DFT results

| compound | space group | system | functional | remark | result | experimental value |
|---|---|---|---|---|---|---|
| TaN (tantalum mononitride) | P-62m | - | r2SCAN+SOC | - | electronic DOS in a window of about ±0.4 eV centered on the Fermi energy 0.100 states/eV per atom | - |
| ordered Ba0.25Sr0.75TiO3 | P4/mmm | Sr-site K (site 1 of 2), sublattice concentration 1/6 | r2SCAN+rVV10 | - | calculated largest eigenvalue gap in the neighborhood of the Fermi level 2.228 eV; calculated HOMO-LUMO gap 0.000 eV | Ba0.25Sr0.75TiO3 (alloy, Pm-3m): band gap 3.4 eV (film, UV-vis spectrophotometry) |
| TaS2 | - | Bi substituting for S in a sheet, 1 in 24 | HISS | doubtful: the cells may differ in a second way, such as a distortion that only some of them made, so their differences needn't come from the stated change | electronic DOS in a window of about ±0.4 eV centered on the Fermi energy 0.190 states/eV per atom | - |
| Nb8NiPt3 | I4mm | - | PBEsol | - | vL (polycrystal) 5.003 km s⁻¹; speed of sound (shear waves, polycrystal) 2.284 km s⁻¹; elastic-constant Debye temperature TD 301.4 K | - |